crystal  symmetry  system  experimental value  theory  remark  result
Y2MgTe4  I4_1/amd  Se_Te center, 1 out of 16  -  vdW-DF-C09  -  calculated largest gap near E_F 0.527 eV; calculated electronic gap between occupied and empty levels 0.527 eV
MnKCl3  I4/mcm  -  MnKCl3 (α, Pnma): ordered moment = 4.6 μB (for Mn)  DFT-HSE06  -  calculated largest gap near E_F 5.414 eV; calculated electronic gap between occupied and empty levels 5.414 eV; maximum site-projected spin moment 4.530 Bohr magnetons
Pb2As3O6Br  P2_1/m  Sn_As center (site 1 of 3), 1 out of 12  -  DFT-PBEsol  -  calculated largest gap near E_F 2.069 eV; calculated electronic gap between occupied and empty levels 0.433 eV
CaF2  Fm-3m  Zr_Ca center, 1 out of 8  undoped CaF2 (Fm-3m): band gap = 11.8 eV  DFT-HSE06  -  calculated largest gap near E_F 7.381 eV; calculated electronic gap between occupied and empty levels 1.812 eV; net spin magnetisation per cell 2 Bohr magnetons; maximum site-projected spin moment 1.414 Bohr magnetons
In7Te10  R32  S_Te center (site 2 of 5), 1 out of 20  -  DD-RSH-CAM  -  calculated largest gap near E_F 1.766 eV; calculated electronic gap between occupied and empty levels 1.766 eV
Ga4SrO7  C2/c  Br_O center (site 4 of 4), 1 out of 14  -  mBEEF  -  calculated largest gap near E_F 3.002 eV; calculated electronic gap between occupied and empty levels 0.000 eV
Hg3Cd4Se2Te5  P1  V_Te^{×} center (site 5 of 5), 28-atom simulation cell  -  DFT-PBEsol  -  calculated largest gap near E_F 0.508 eV; calculated electronic gap between occupied and empty levels 0.508 eV
ordered Mg0.125Hg0.25Zn0.625S  P3m1  Al_Zn center (site 4 of 5), 1 out of 15  -  DFT-PBEsol  -  calculated largest gap near E_F 0.449 eV; calculated electronic gap between occupied and empty levels 0.000 eV
AlAuTi  F-43m  Hg_Al center, 1 out of 8  -  DFT-HSE06  doubtful: the k-mesh, or the interpolation on it, may be too coarse  calculated largest gap near E_F 0.494 eV; net spin magnetisation per cell 1 Bohr magnetons; maximum site-projected spin moment 0.342 Bohr magnetons
TaTlF6  R-3m  Ta_i^{×} center, 24-atom simulation cell  -  DFT-HSE06  -  calculated largest gap near E_F 2.079 eV; calculated electronic gap between occupied and empty levels 1.477 eV; net spin magnetisation per cell 1 Bohr magnetons; maximum site-projected spin moment 0.425 Bohr magnetons
hexagonal GaTe  -  -  GaTe (P63/mmc): smallest direct gap = 1.45 eV (film, optical transmission)  HSE06+D3(BJ)  -  calculated largest gap near E_F 0.566 eV; calculated electronic gap between occupied and empty levels 0.566 eV
YK2SbSe4  P2/m  -  -  DFT-HSE06  doubtful: the cell's symmetry or starting geometry may have kept it from a lower structure  calculated largest gap near E_F 1.991 eV; calculated electronic gap between occupied and empty levels 1.991 eV
chalcopyrite ZnSiP2  I-42d  Ru_Zn center, 10% Ru doping  undoped ZnSiP2 (chalcopyrite, I-42d): band gap = 2.1 eV  r2SCAN+rVV10  -  calculated largest gap near E_F 0.441 eV; calculated electronic gap between occupied and empty levels 0.417 eV
BaAgCrTe3  P21/m  Na substituting for Ba, 1 in 4  -  r2SCANh  doubtful: the moment doesn't fit the electron count, so bands are partly filled on this k-mesh  calculated largest gap near E_F 0.250 eV; calculated electronic gap between occupied and empty levels 0.000 eV; net spin magnetisation per cell 11.5 Bohr magnetons; maximum site-projected spin moment 3.505 Bohr magnetons
ordered In0.625Al0.375P0.25As0.75  Cm  C_P center (next to 2 Al and 2 In), 1 out of 4  -  DFT (LDA)  -  calculated largest gap near E_F 0.226 eV; calculated electronic gap between occupied and empty levels 0.000 eV
MgNaAsO4  I-4  -  -  DFT-HSE06  -  calculated largest gap near E_F 5.839 eV; calculated electronic gap between occupied and empty levels 5.839 eV